Formula; Symmetry; Case; Functional; Calculated smallest valence-to-conduction band gap at the same k-point [eV]; experiment
ScIn3O6; R3, no. 146; same cell size and shape as In3GaO6; PBE+U; 2.639; -
MgGa2GeN4; I-4, no. 82; (001) in-plane biaxial strain of +1.5%, no out-of-plane cell relaxation; HSE06@PBE; 3.023; -
BaCaTi2O6; Imm2; -3% uniaxial strain along [100], other dimensions held; AM05; 2.351; -
SnTiSi2O8; Cmmm, no. 65; -; DFT-r2SCAN; 2.310; -
LiScS2; R-3m, no. 166; (0001) in-plane biaxial strain of -3%, no out-of-plane cell relaxation; DFT-HSE06; 3.579; -
CdSiP2; I-42d; -; DFT-r2SCAN; 1.615; smallest direct gap 2.65 eV (chalcopyrite, 293 K, thermoreflectance)
orthorhombic Cu3AsS4; -; ε_biax = -1.6% in the (001) plane; DFT-r2SCAN; 0.310; unstrained Cu3AsS4 (Pmn21): smallest direct gap 1.44 eV (optical and photocurrent spectra)
GeSiN2O; Cm; -; HSE06@PBE; 5.336; -
Pb2PTaO6; Amm2, no. 38; -; DFT-PBE; 1.782; -
ordered Ge1.5Si1.5N4; P-6, no. 174; -; PBE0@PBE; 5.253; -
tetrachlorotitanium (TiCl4); P2/c, no. 13; -; GW (G0W0@PBEsol); 4.795; -
indium(II) sulfide (InS); P-6m2, no. 187; -; DFT (LDA); 0.481; InS (orthorhombic, Pnnm): smallest direct gap 2.58 eV (single crystal, 10 K, optical absorption)
PbZrTe3; P4mm, no. 99; -; HSE06@PBE; 1.280; -
Li12TeMoN8; P-4m2; -; HSE06@PBE; 3.930; -
NaAgIBr; R3m, no. 160; -; HSE06@PBE; 3.122; -
GeAsSe; -; sheet, biaxial in-plane strain ε = +1%; HSE06+D3(BJ); 2.752; -
PbCdSe2; P3m1, no. 156; -; DFT-HSE06; 2.309; -
Pb2BiNbO6; Amm2; -1% biaxial strain in the (010) plane; DFT-r2SCAN; 2.282; -
GaAl2AsSb2; Imm2; at 3 GPa; HSE06@PBE; 1.392; -
perovskite lanthanum scandium oxide; -; ε_[001] = +1.5%, uniaxial; DFT-HSE06; 5.809; unstrained LaScO3 (Pnma): band gap 6.0 eV (onset of optical conductivity)
B6AlSb7; R3, no. 146; -; DFT-PBE; 1.737; -
MgHgZnS3; P3m1; -1.6% biaxial strain in the (0001) plane; DFT (LDA); 0.861; -
ZrSSe; -; sheet; DFT-PBE; 1.226; -
ordered Ga0.25Al0.75Sb; R3m, no. 160; ε_biax = +1.5% in the (0001) plane; DFT-PBE; 0.198; -